With HSE06, we obtain for La11LuY12O24(O2)12 in Cm a calculated Eg^SOC of 5.43 eV.
Calculations on SrEu₂Zn in Cmcm with r2SCAN+rVV10 yield a bulk modulus K of 20 GPa.
With r2SCAN, we obtain for LaCr₂B₆ in Immm a shear elastic modulus of 188 GPa and a tensile modulus of 427 GPa.
With r2SCAN+rVV10, we obtain for La₂SnI₈ in C2/m a V/N of 40.8 Å^3/atom.
With r2SCAN, we obtain for MoP₄ in C2/c a V/N of 16.3 Å^3/atom.
Calculations on a (110)-oriented surface of Co₂InGe in Fm3̄m with r2SCAN yield an electron work function of 4.46 eV.
With r2SCAN, we obtain for Ag₂₄RhSb₇O₃₂ in P1 a V/N of 13.8 Å^3/atom.
With r2SCAN, we obtain for La₃Ni₃Zn in Cmcm a total magnetic moment per atom of 0.00 μ_B/atom.
With r2SCAN+rVV10, we obtain for Cu₅Zn₈ in I4̄3m a total magnetic moment per atom of 0.00 μ_B/atom.
Calculations on InAsTe₃ in R3m with r2SCAN+rVV10 yield a V/N of 29.9 Å^3/atom.
Calculations on the (0001) surface of rhombohedral LaOF in R-3m with r2SCAN yield a VBM depth below vacuum of 6.00 eV.
Calculations on a neutral W-site vacancy (VW) in La₂W₂O₉ in P1̄ (tungsten chemical potential at its upper limit) with r2SCAN yield an E_f of 12.77 eV.
With r2SCAN, we obtain for a (010)-oriented surface of FeB-type ThSi an electron work function of 2.90 eV.
With r2SCAN, we obtain for a (310)-oriented surface of Pb₁₅BiTe₁₆ in Im3̄m a specific surface energy of 0.24 J/m2.
Calculations on the (110) surface of Ag16Cd8ZrSi7S32 in Cm with r2SCAN yield a specific surface energy of 0.27 J/m2.
Calculations on Nb₂PdSe₆ in C2/m with r2SCAN+rVV10 yield a crystal density of 6.36 g cm⁻³, a decomposition energy (negative if stable) of -4 meV/atom, a cohesive energy per atom of 4.61 eV per atom and a DOS(EF) of 0.17 per eV per atom.
Calculations on CdAl₂ in P3̄m1 with r2SCAN, harmonic yield a frequency of the lowest-lying optic mode at the Brillouin-zone centre (r²SCAN, imaginary taken as negative) of 65 cm^-1, a frequency of the top phonon branch at Γ at the r2SCAN level, ignoring LO-TO splitting of 285 cm^-1, a r2SCAN minimum phonon frequency ω_min over cell-doubling modes (< 0 if imaginary) of 34 cm^-1, a frequency of the most unstable phonon mode from r2SCAN (negative, or 0 if all modes are stable) of 0 cm^-1, a phonon cutoff frequency from r2SCAN of 288 cm^-1 and a mean phonon wavenumber at the r²SCAN level of 159 cm^-1.
Calculations on a (010)-oriented surface of Ba₄MnTiO₈ in Cmmm with r2SCAN+U yield a H adsorption energy at an anion site of -1.08 eV.
Calculations on Ga(NO₂)(NO₃)₄ in I4̄ with r2SCAN+rVV10 yield a V/N of 12.0 Å^3/atom. Experiment gives Ga(NO2)(NO3)4 (C2) a volume of 12.78 Å³/atom (173 K, diffraction).
With r2SCAN, we obtain for Ba₁₈Sr₃₅MgO₅₄ in P1 a total magnetic moment per atom of 0.00 μ_B/atom.
Calculations on Ho₃ScO₆ in R3̄ with a learned potential, on slabs that it relaxed and DFT didn't yield a Wulff-averaged surface energy from slabs optimized by a machine learning interatomic potential without DFT relaxation of 1.49 J/m2, a percentage area of the dominant form in the equilibrium habit, from slabs optimised with a machine-learned interatomic potential and not DFT of 22 %, an equilibrium crystal shape (ECS) flatness (slabs relaxed by ML potential, not DFT) of 1.07, an elongation of the equilibrium crystal shape from slabs relaxed with a machine-learned potential rather than DFT of 1 and an ECS sphericity from MLFF-relaxed slabs without DFT relaxation of 0.94.
Calculations on HgInAsSe in R3m with a search for surface states (r2SCAN, from the crystal's gap and with no slab) (remark: with no slab calculated) yield a calculated surface Eg with a semi-local functional of 0.00 eV.
Calculations on ordered Mg₀.₈Zn₀.₂O in I4/m with r2SCAN yield a self-trapping energy of the hole polaron of 0.489 eV and a STH level depth of 1.23 eV.
Calculations on Ag₂PbO₂ in C2/c with r2SCAN yield a V/N of 17.7 Å^3/atom. In the lab, Ag2PbO2 (C2/c) shows a volume of 17.34 Å³/atom (diffraction).